YAuSi in P-6m2 was studied in r2SCAN meta-GGA (remark: doubtful: it relaxed to a cell whose proportions differ from the given one's by over 8%), where its atomic volume equals 21 A^3/atom. Experimentally, YAuSi (P63mc) has a volume of 20.03 Å³/atom (diffraction). Within DD-r²SCANH, Y<sub>2</sub>S<sub>2</sub>Te in Immm is found to have a calculated E<sub>g</sub> of 3.1 eV. B2 PdCu (-1.5% (111) biaxial strain, out-of-plane dimension fixed) was studied in PET-OMAD-S (machine-learned potential), where its lowest optical phonon frequency at Γ (imaginary shown as negative) equals 225.5 cm-1. NbRhNi<sub>4</sub> in F-43m was studied in PET-OMat-S (machine-learned potential), where its isotropic aggregate V<sub>P</sub> equals 6.069 km s⁻¹, its transverse acoustic velocity v<sub>T</sub> in polycrystalline form equals 3.278 km s⁻¹ and its Debye temperature Θ<sub>D</sub> from the average sound velocity equals 471.8 K. ZrMo4 in R-3m was studied in DFT (PBEsol), where its density of states N(E) averaged over approximately E<sub>F</sub> ± 0.2 eV equals 0.568 states/eV per atom. Within Stillinger-Weber (force field), ZnCd3SSeTe2 in Cm, monoclinic is found to have a bulk modulus of 54 GPa. Within r²SCAN+D3(BJ), TiSe2I2 in C2/m is found to have a CBM effective mass of 1.29 m_e. Within HSE06 hybrid DFT, CsTlPb<sub>2</sub>Cl<sub>6</sub> in R3 is found to have a density ρ of 4.483 g/cc, a mean nearest-neighbour distance of 2.970 angstrom, a cell parameter a of 7.956 angstrom, a c-axis length of 19.55 angstrom and a mean bond length between the Cs site and its 6 nearest neighbours of 3.610 angstrom.